Relaxed structures from a DFT study of Zr on Al's site in AlN (P63mc)

They can include metastable forms, forms that only their symmetry keeps from distorting, and reference structures, such as a clean host or a free molecule. Many lattices were held, and may come from another functional.

A supercell with the defect (35 Al, 36 N and 1 Zr atoms, charge -1, net moment 2 μB), relaxed in r2SCAN:
72
Lattice="9.3154 0 0 4.6577 8.0673 0 0 0 9.952" pbc="T T T"
Al 3.144 1.783 0.028
Al 6.167 1.783 0.028
Al 4.655 4.483 0.004
Al 7.75 4.525 0.028
Al 10.876 4.525 0.028
Al 6.238 7.143 0.028
Al 12.388 7.143 0.029
N 3.109 1.795 1.924
N 6.201 1.795 1.924
N 4.655 4.483 1.901
N 7.756 4.488 1.924
N 10.869 4.489 1.924
N 6.21 7.167 1.924
N 9.313 7.173 1.897
N 12.416 7.167 1.924
N 9.313 1.794 1.985
Al 1.534 0.907 2.495
Al 4.655 0.891 2.5
Al 7.776 0.907 2.495
Al 3.104 3.588 2.497
Al 6.206 3.588 2.497
Al 9.313 3.568 2.495
Al 4.655 6.275 2.497
Al 7.766 6.28 2.499
Al 10.859 6.28 2.5
N 1.555 0.895 4.409
N 4.655 0.89 4.388
N 7.755 0.895 4.409
N 3.11 3.591 4.388
N 6.201 3.591 4.388
N 9.313 3.593 4.409
N 4.655 6.268 4.388
N 7.767 6.28 4.388
N 10.858 6.28 4.389
Al 3.108 1.797 4.972
Al 6.202 1.797 4.973
Al 9.313 1.794 4.998
Al 4.655 4.484 4.999
Al 7.755 4.487 4.973
Al 10.87 4.487 4.973
Al 6.209 7.166 4.972
Al 9.313 7.173 4.994
Al 12.417 7.167 4.973
N 3.123 1.804 6.851
N 6.188 1.804 6.851
N 9.313 1.794 6.923
N 4.655 4.484 6.898
N 7.742 4.496 6.851
N 10.884 4.496 6.851
N 6.209 7.15 6.851
N 9.313 7.173 6.893
N 12.416 7.151 6.851
Al 1.6 0.869 7.449
Al 4.655 0.905 7.481
Al 7.711 0.87 7.45
Al 3.091 3.58 7.474
Al 6.22 3.58 7.475
Al 9.313 3.644 7.45
Al 4.655 6.29 7.474
Al 7.754 6.273 7.481
Al 10.872 6.273 7.481
N 1.811 0.747 9.298
N 7.499 0.747 9.3
N 9.313 3.888 9.3
N 4.655 0.904 9.371
N 3.097 3.584 9.381
N 6.213 3.584 9.381
N 4.655 6.283 9.381
N 7.755 6.273 9.371
N 10.871 6.273 9.371
Zr 9.313 1.794 9.595
Al 9.313 7.173 9.941

A supercell with the defect (95 Al, 96 N and 1 Zr atoms, charge -1, net moment 2 μB), relaxed in r2SCAN:
192
Lattice="12.4205 0 0 6.2102 10.7565 0 0 0 14.928" pbc="T T T"
Al 3.171 1.779 0.027
Al 6.21 1.798 0.021
Al 9.25 1.779 0.026
Al 4.659 4.482 0.012
Al 7.762 4.482 0.012
Al 10.847 4.546 0.026
Al 13.994 4.545 0.026
Al 6.21 7.17 0.012
Al 9.311 7.169 0.02
Al 12.42 7.171 0.004
Al 15.53 7.169 0.02
Al 7.808 9.809 0.026
Al 17.034 9.81 0.026
Al 10.868 9.86 0.004
Al 13.972 9.859 0.004
N 3.119 1.794 1.923
N 6.21 1.795 1.921
N 9.3 1.794 1.923
N 4.659 4.482 1.913
N 7.761 4.482 1.913
N 10.858 4.493 1.923
N 13.982 4.493 1.923
N 6.21 7.169 1.913
N 9.312 7.169 1.921
N 12.42 7.17 1.911
N 15.528 7.169 1.921
N 7.768 9.846 1.923
N 17.072 9.846 1.923
N 10.867 9.86 1.911
N 13.973 9.86 1.911
N 12.42 1.792 1.982
Al 1.543 0.902 2.484
Al 4.66 0.894 2.506
Al 7.76 0.894 2.506
Al 10.878 0.902 2.484
Al 3.104 3.585 2.502
Al 6.21 3.587 2.501
Al 9.317 3.585 2.502
Al 12.421 3.574 2.484
Al 4.659 6.274 2.501
Al 7.762 6.274 2.501
Al 10.869 6.278 2.506
Al 13.972 6.278 2.506
Al 6.21 8.965 2.502
Al 9.318 8.963 2.506
Al 12.42 8.964 2.492
Al 15.522 8.963 2.506
N 1.564 0.89 4.4
N 4.662 0.895 4.404
N 7.76 0.895 4.404
N 10.857 0.89 4.4
N 3.107 3.587 4.403
N 6.211 3.587 4.399
N 9.314 3.587 4.403
N 12.421 3.599 4.4
N 4.659 6.275 4.399
N 7.762 6.274 4.399
N 10.868 6.279 4.404
N 13.974 6.279 4.404
N 6.211 8.962 4.403
N 9.32 8.962 4.404
N 12.421 8.964 4.394
N 15.522 8.962 4.404
Al 3.104 1.79 4.984
Al 6.21 1.794 4.987
Al 9.316 1.79 4.984
Al 12.421 1.793 4.953
Al 4.658 4.482 4.986
Al 7.763 4.482 4.986
Al 10.871 4.482 4.984
Al 13.97 4.482 4.984
Al 6.21 7.171 4.986
Al 9.314 7.17 4.987
Al 12.42 7.174 4.987
Al 15.527 7.17 4.987
Al 7.765 9.862 4.984
Al 10.87 9.859 4.987
Al 13.971 9.859 4.987
Al 17.076 9.862 4.984
N 3.106 1.792 6.884
N 6.21 1.795 6.883
N 9.314 1.792 6.884
N 12.42 1.792 6.867
N 4.66 4.483 6.882
N 7.76 4.483 6.882
N 10.868 4.482 6.884
N 13.973 4.482 6.884
N 6.21 7.168 6.882
N 9.313 7.169 6.883
N 12.42 7.173 6.882
N 15.527 7.169 6.883
N 7.763 9.859 6.884
N 10.87 9.858 6.882
N 13.97 9.858 6.882
N 17.077 9.859 6.884
Al 1.547 0.9 7.469
Al 4.658 0.895 7.469
Al 7.762 0.895 7.469
Al 10.873 0.9 7.469
Al 3.107 3.586 7.466
Al 6.21 3.587 7.475
Al 9.314 3.586 7.466
Al 12.421 3.579 7.469
Al 4.659 6.274 7.475
Al 7.762 6.274 7.475
Al 10.868 6.276 7.469
Al 13.973 6.276 7.469
Al 6.21 8.962 7.466
Al 9.317 8.964 7.469
Al 12.421 8.964 7.477
Al 15.524 8.964 7.469
N 1.549 0.899 9.371
N 4.661 0.894 9.362
N 7.76 0.894 9.362
N 10.872 0.899 9.371
N 3.111 3.589 9.356
N 6.211 3.588 9.372
N 9.311 3.589 9.356
N 12.421 3.581 9.371
N 4.66 6.274 9.372
N 7.762 6.274 9.372
N 10.869 6.279 9.362
N 13.973 6.279 9.362
N 6.211 8.958 9.356
N 9.32 8.963 9.362
N 12.421 8.964 9.374
N 15.522 8.963 9.362
Al 3.11 1.796 9.948
Al 9.311 1.796 9.948
Al 10.862 4.484 9.948
Al 13.979 4.484 9.948
Al 7.762 9.854 9.948
Al 17.079 9.854 9.948
Al 6.21 1.792 9.959
Al 12.42 1.793 9.996
Al 4.656 4.481 9.967
Al 7.764 4.481 9.967
Al 6.21 7.173 9.967
Al 9.316 7.171 9.959
Al 12.42 7.169 9.963
Al 15.525 7.171 9.959
Al 10.867 9.861 9.963
Al 13.974 9.861 9.963
N 3.128 1.799 11.829
N 9.291 1.799 11.828
N 10.849 4.497 11.829
N 13.991 4.498 11.828
N 7.767 9.836 11.829
N 17.072 9.836 11.828
N 6.21 1.795 11.851
N 12.419 1.792 11.908
N 4.655 4.48 11.865
N 7.765 4.48 11.865
N 6.21 7.173 11.865
N 9.313 7.169 11.851
N 12.42 7.17 11.861
N 15.527 7.169 11.851
N 10.867 9.86 11.861
N 13.973 9.86 11.861
Al 1.605 0.866 12.439
Al 10.815 0.866 12.438
Al 12.421 3.646 12.439
Al 4.656 6.275 12.45
Al 4.662 0.899 12.453
Al 7.758 0.899 12.453
Al 3.09 3.577 12.452
Al 6.21 3.584 12.45
Al 9.33 3.577 12.452
Al 7.764 6.275 12.45
Al 10.863 6.277 12.453
Al 13.978 6.277 12.453
Al 6.21 8.981 12.452
Al 9.315 8.958 12.453
Al 12.42 8.963 12.455
Al 15.526 8.958 12.453
N 1.833 0.735 14.288
N 10.591 0.736 14.287
N 4.707 0.896 14.348
N 7.714 0.896 14.348
N 12.42 3.909 14.288
N 10.844 6.318 14.348
N 13.997 6.318 14.348
N 9.341 8.921 14.348
N 15.501 8.922 14.348
N 3.103 3.584 14.358
N 6.211 3.589 14.353
N 9.319 3.584 14.358
N 4.661 6.273 14.353
N 7.76 6.273 14.353
N 6.211 8.968 14.358
N 12.421 8.964 14.351
Zr 12.421 1.793 14.575

A supercell with the defect (35 Al, 36 N and 1 Zr atoms, charge -1, net moment 2 μB), relaxed in HSE06 with r2SCAN's correction to the forces for the k-mesh:
72
Lattice="9.3133 0 0 4.6567 8.0656 0 0 0 9.9491" pbc="T T T"
Al 3.139 1.78 0.031
Al 6.175 1.78 0.032
Al 4.657 4.481 0.004
Al 7.755 4.517 0.032
Al 10.872 4.517 0.031
Al 6.237 7.147 0.032
Al 12.39 7.146 0.032
N 3.107 1.788 1.928
N 6.2 1.789 1.928
N 4.654 4.478 1.902
N 7.756 4.484 1.929
N 10.864 4.484 1.928
N 6.21 7.162 1.928
N 9.311 7.167 1.899
N 12.411 7.162 1.929
N 9.31 1.789 2.02
Al 1.534 0.906 2.503
Al 4.656 0.888 2.501
Al 7.778 0.906 2.503
Al 3.104 3.584 2.495
Al 6.208 3.584 2.496
Al 9.313 3.563 2.502
Al 4.656 6.273 2.496
Al 7.768 6.277 2.501
Al 10.858 6.277 2.501
N 1.562 0.894 4.421
N 4.659 0.889 4.39
N 7.757 0.894 4.421
N 3.114 3.591 4.387
N 6.204 3.591 4.388
N 9.316 3.595 4.421
N 4.659 6.267 4.388
N 7.771 6.28 4.39
N 10.86 6.28 4.39
Al 3.113 1.796 4.972
Al 6.201 1.796 4.973
Al 9.313 1.792 4.999
Al 4.657 4.481 4.996
Al 7.754 4.487 4.972
Al 10.873 4.486 4.972
Al 6.21 7.161 4.972
Al 9.314 7.17 4.997
Al 12.417 7.161 4.973
N 3.125 1.803 6.85
N 6.184 1.803 6.851
N 9.311 1.79 6.944
N 4.655 4.479 6.895
N 7.737 4.492 6.851
N 10.886 4.492 6.85
N 6.207 7.141 6.851
N 12.415 7.142 6.851
N 9.311 7.167 6.896
Al 1.609 0.864 7.438
Al 7.704 0.864 7.44
Al 9.314 3.65 7.439
Al 4.657 0.904 7.485
Al 3.096 3.579 7.475
Al 6.218 3.58 7.475
Al 4.657 6.283 7.475
Al 7.754 6.269 7.485
Al 10.872 6.269 7.485
N 1.808 0.753 9.285
N 7.512 0.753 9.287
N 9.316 3.881 9.285
N 4.66 0.907 9.373
N 3.101 3.584 9.379
N 6.218 3.584 9.379
N 4.659 6.282 9.379
N 7.757 6.272 9.374
N 10.876 6.272 9.373
Zr 9.314 1.793 9.616
Al 9.314 7.17 9.942

A supercell with the defect (35 Al, 36 N and 1 Zr atoms, charge -1, net moment 2 μB), relaxed in PBEsol with r2SCAN's correction to the forces for the k-mesh:
72
Lattice="9.3391 0 0 4.6695 8.0879 0 0 0 9.9644" pbc="T T T"
Al 3.148 1.789 0.034
Al 6.192 1.789 0.035
Al 4.671 4.494 0.004
Al 7.774 4.528 0.035
Al 10.906 4.527 0.034
Al 6.252 7.165 0.034
Al 12.428 7.164 0.035
N 3.115 1.794 1.933
N 6.217 1.794 1.934
N 4.667 4.491 1.906
N 7.777 4.496 1.934
N 10.895 4.497 1.934
N 6.227 7.182 1.933
N 9.336 7.187 1.902
N 12.446 7.181 1.934
N 9.335 1.795 1.983
Al 1.537 0.909 2.501
Al 4.669 0.889 2.505
Al 7.8 0.908 2.502
Al 3.113 3.595 2.501
Al 6.224 3.595 2.502
Al 9.338 3.573 2.5
Al 4.669 6.289 2.502
Al 7.789 6.295 2.505
Al 10.888 6.295 2.505
N 1.563 0.899 4.422
N 4.672 0.891 4.398
N 7.781 0.898 4.422
N 3.124 3.601 4.396
N 6.22 3.601 4.396
N 9.341 3.601 4.422
N 4.672 6.284 4.397
N 7.793 6.298 4.398
N 10.89 6.297 4.398
Al 3.121 1.801 4.978
Al 6.219 1.801 4.978
Al 9.339 1.797 5.012
Al 4.67 4.493 5.007
Al 7.776 4.498 4.978
Al 10.902 4.498 4.978
Al 6.227 7.181 4.978
Al 9.339 7.189 5.006
Al 12.451 7.181 4.978
N 3.133 1.806 6.861
N 6.202 1.807 6.862
N 4.667 4.491 6.909
N 7.76 4.504 6.862
N 10.914 4.503 6.862
N 6.225 7.162 6.862
N 9.336 7.186 6.908
N 12.447 7.162 6.862
N 9.336 1.794 6.955
Al 1.611 0.868 7.448
Al 7.728 0.867 7.45
Al 4.67 0.906 7.494
Al 3.103 3.588 7.486
Al 6.237 3.588 7.486
Al 9.34 3.656 7.45
Al 4.669 6.303 7.486
Al 7.776 6.286 7.495
Al 10.902 6.286 7.494
N 1.801 0.763 9.308
N 7.545 0.762 9.311
N 9.343 3.876 9.31
N 4.673 0.91 9.387
N 3.111 3.595 9.395
N 6.235 3.594 9.395
N 4.673 6.3 9.395
N 7.779 6.289 9.388
N 10.906 6.289 9.387
Zr 9.339 1.797 9.627
Al 9.34 7.19 9.957
